BaSr2Ti2O7 (space group I4/mmm, #139) by r²SCAN → computed energy gap 2.26 eV
chromium sesquisulfide (space group P-31c, #163) by r²SCAN → computed energy gap 0.83 eV; vs expt.: Cr2S3 (phase not stated): band gap = 0.9 eV (n-type)
Ag(BF4)F (space group P4/n) by r²SCAN → computed energy gap 0.87 eV
Ag2ZnSnS4 (space group I-4) by r²SCAN → computed energy gap 0.96 eV
NaCu4As2 (space group R-3m, #166) by r²SCAN → computed energy gap 0.00 eV
TaAs (space group I41md) by r²SCAN → computed energy gap 0.00 eV
Cu4SiP8 (space group I41/a, #88) by r²SCAN → computed energy gap 1.42 eV
Cu2ZnSnSe3S (space group Cm, #8) by r²SCAN → computed energy gap 0.00 eV; vs expt.: Cu2ZnSn(S0.25Se0.75)4 (alloy, kesterite, I-4): optical gap = 1.1 eV (film, solar cell absorber, S/(S+Se) ratio by EDS, external quantum efficiency)
BaAgSF (space group P4/nmm, #129) by r²SCAN → computed energy gap 1.90 eV
ABW-type RbAlSiO4 by r²SCAN → computed energy gap 5.19 eV
HfZrTiPd4As4 (space group Pm, #6) by r²SCAN → computed energy gap 0.00 eV
Sr2HfS4 (space group Pbam, #55) by r²SCAN+rVV10 → computed energy gap 1.80 eV
cubic strontium fluoride (space group Fm-3m, #225) by r²SCAN → computed energy gap 7.60 eV
Sc8Te3 (space group C2/m) by r²SCAN → computed energy gap 0.00 eV
In2TeS5 (space group P1, #1) by r²SCAN+rVV10 → computed energy gap 2.00 eV
KBiS2 (space group R-3m) by r²SCAN+rVV10 → computed energy gap 1.78 eV; vs expt.: band gap = 1.55 eV (powder, diffuse reflectance)
InCr4S8 (space group F-43m) by r²SCAN → computed energy gap 0.00 eV
K2Zr(BO3)2 (space group R-3m) by r²SCAN → computed energy gap 4.14 eV
Lu2FeS4 (space group Fd-3m, #227) by r²SCAN → computed energy gap 0.42 eV
Cs2LiGaF6 (space group P-3m1) by r²SCAN → computed energy gap 7.47 eV
LiSrN (space group P42/mmc, #131) by r²SCAN → computed energy gap 0.63 eV
SrCa6O(PO4)4 (space group R-3m, #166) by r²SCAN → computed energy gap 4.89 eV
SrBiO2Cl (space group Cmcm, #63) by r²SCAN → computed energy gap 3.87 eV; vs expt.: band gap = 3.5 eV (powder)
Sr3Fe2PdO9 (space group P-3m1, #164) by r²SCAN+U → computed energy gap 0.00 eV
Y5C (space group R-3m) by r²SCAN → computed energy gap 0.00 eV
α-samarium(III) sulfide by r²SCAN (remark: 4f levels left out) → computed energy gap 1.06 eV; vs expt.: band gap = 1.71 eV (orthorhombic)
CdZn3O4 (space group Pmn21, #31) by r²SCAN → computed energy gap 0.79 eV; vs expt.: CdZn3O4 (alloy, P63mc): band gap = 2.46 eV (film, near-band-edge luminescence)
hexavanadium tridecaoxide (space group Fmmm, #69) by r²SCAN → computed energy gap 0.00 eV; vs expt.: V6O13 (phase not stated): band gap = 0.12 eV (100 K, insulating phase, approximate, angle-integrated photoemission gap, soft X-ray photoemission)
HfNF (space group P21/c) by r²SCAN → computed energy gap 2.92 eV
Ba3FeN3 (space group P63/m, #176) by r²SCAN → computed energy gap 0.28 eV
AgBiSCl2 (space group Cmcm, #63) by r²SCAN → computed energy gap 1.32 eV
W2MoTe2Se4 (space group P3m1) by r²SCAN+rVV10 → computed energy gap 0.87 eV